DFT results

When SbNbTe₄ (P-6m2) (at 4 GPa) is calculated with PBE+D3(BJ), the relative volume change is -9.098 %.
We ran PET-MAD-S 1.6+D3(BJ) (machine-learned potential) on layered perovskite Sr₂TiO₄ (+1.5% biaxial strain in the (100) plane) (remark: without LO-TO splitting) and found that its highest phonon wavenumber at q = 0 (without LO–TO splitting) is 554 cm-1. Experiment gives unstrained Sr2TiO4 (I4/mmm) a highest zone-centre phonon of 578 cm⁻¹ (powder, Raman).